Calculated properties

Zr₃CrAl₂C₂ [P3m1, #156] / hybrid DFT (HSE06) (remark: doubtful) / formation energy per atom -0.54 eV per atom
Hg₆TeS₃Se₂, atomically thin sheet, both in-plane lattice constants changed by +1.6% / DFT-LDA / orientationally averaged effective hole mass (harmonic average) 0.252 mₑ
C₁₀H₁₀Fe [P2₁/c, #14], at 3 GPa / HSE06+D3 / computed band gap 4.89 eV
ordered Sr₁.₅Ca₁.₅Zn [Pmm2, #25] / WC (remark: doubtful: it includes the strain energy of another functional's geometry) / formation energy per atom -0.01 eV per atom
ScNbO₄ [Cmmm, #65], -0.8% [100] uniaxial strain / hybrid DFT (HSE06) / computed band gap 3.69 eV; vs measured: unstrained ScNbO4 (monoclinic wolframite-type, P2/c): band gap 4.8 eV (powder, UV-vis diffuse reflectance)
Hf₂TiSe₆ [C2/m, #12], +1% [010] uniaxial strain / HSE06+D3 / computed minimum direct band gap 0.763 eV / E_strained − E_unstrained 0.814 meV atom⁻¹ / σ (uniaxial, tension positive) 1.141 GPa
TiTaNb [P3m1] / DFT (r2SCAN) / stiffness matrix element C13 115.3 GPa / stiffness matrix element C33 261.5 GPa / stiffness matrix element C44 47.45 GPa / Hill-averaged Poisson ratio 0.361 / polycrystalline longitudinal sound velocity 4.760 km s⁻¹ / isotropic aggregate V_S 2.219 km s⁻¹
Mg3Nb6O11 [P-3m1], +1.5% biaxial strain in the (10-10) plane, other dimensions held / evGW@r2SCAN / computed minimum direct band gap 1.888 eV
CaGe4O9 [C2] / TPSS (remark: doubtful) / orientationally averaged effective hole mass (harmonic average) 4.899 mₑ
Pb2ZrSnO6 [Pmm2] / DFT (r2SCAN) / computed band gap 3.21 eV
L10 PdHg, +1.5% shear deformation between [100] and [001] / DFT (r2SCAN) / average distance from each atom to its closest neighbor 2.856 Å / distance from mercury to the closest atom in its first coordination shell 2.856 Å / longest Hg–X distance (X = first-shell neighbor) 3.056 Å
Mn23B6 [Fm-3m], at 1.5 GPa / SevenNet-l3i5 (machine-learned potential) / average volume per atom 9.9 Å³/atom
AgCuSnTe₃ [P2₁/m, #11], -0.8% [100] uniaxial strain / hybrid DFT (HSE06) / computed band gap 0.00 eV
Au8Zn2Cd [C2/m] / hybrid DFT (HSE06) / formation energy per atom -0.16 eV per atom
Hf₃SnS₅Se₃ [P3m1, #156] / DFT-LDA (remark: doubtful: it includes the strain energy of another functional's geometry) / formation energy per atom -1.29 eV per atom
UMo₄C₄ [I4/m, #87] / SevenNet-l3i5 (machine-learned potential) / bulk elastic modulus 212 GPa